Calculated properties

With r2SCAN, we obtain for Ta5Nb5Mn2 (Pmm2) (Pmm2 order with 34% unlike pairs) a mean atomic volume of 16.8 Å^3/atom.
With PBEsol, we obtain for GaAsAl4N2P4 (Cm) a mean atomic volume of 17.2 Å^3/atom.
Calculations on WC (No. 194) with SCAN yield a mean atomic volume of 10.4 Å^3/atom. When WC (P-6m2) is measured, the volume is 10.38 Å³/atom (300 K, diffraction).
With MACE-MPA-0 (machine-learned potential), we obtain for FeCu₇ (No. 225) (remark: not the ground state) a mean atomic volume of 12.1 Å^3/atom.
With r2SCAN, we obtain for AuVS₂ (No. 166) (at 15 GPa) a mean atomic volume of 15.1 Å^3/atom. Experiment gives AuVS2 (P63/mmc) at ambient pressure a volume of 16.49 Å³/atom (diffraction).
Calculations on L12 TiIr₃ (No. 221) (at 4 GPa) with r2SCAN yield a mean atomic volume of 14.1 Å^3/atom. Experimentally, TiIr3 (Pm-3m) at ambient pressure has a volume of 14.21 Å³/atom (diffraction).
Calculations on La₄Pd₃Rh (No. 2) (+1% biaxial strain in the (001) plane) with r2SCAN yield a mean atomic volume of 25.3 Å^3/atom.
With SOGGA11, we obtain for Ca₅Bi₂O₂ (No. 123) (+3.6% biaxial strain in the (001) plane) a mean atomic volume of 27.2 Å^3/atom.
With GFN1-xTB (tight binding), we obtain for PbTe (P63/mmc) (+2% uniaxial strain along [0001]) a mean atomic volume of 30.1 Å^3/atom. In experiments on unstrained PbTe (Fm-3m), the volume is 33.60 Å³/atom (diffraction).
Calculations on Ba2MgMoO6 (P4/mmm) (P4/mmm order with 33% unlike pairs) with PBEsol yield a mean atomic volume of 13.3 Å^3/atom.
Calculations on SrPdS (No. 109) with PET-OMat-S (machine-learned potential) yield a mean atomic volume of 22.0 Å^3/atom.
With PBEsol, we obtain for ordered TiAs₀.₁₂₅P₀.₃₇₅Sb₀.₅ (No. 139) a mean atomic volume of 18.4 Å^3/atom.
With PET-OMat-S (machine-learned potential), we obtain for RuNi3Cu4 (P-4m2) a mean atomic volume of 11.7 Å^3/atom.
Calculations on BaIrRhO₆ (No. 162) with SOGGA yield a mean atomic volume of 14.6 Å^3/atom.
Calculations on NiSb₄Te₇ (No. 164) (at 4 GPa) with rev-vdW-DF2 yield a mean atomic volume of 27.4 Å^3/atom.
Calculations on InB₃N₄ (No. 38) (+0.75% biaxial strain in the (010) plane) with GFN1-xTB (tight binding) (remark: doubtful: it relaxed to a cell whose proportions differ from the given one's by over 8%) yield a mean atomic volume of 12.0 Å^3/atom.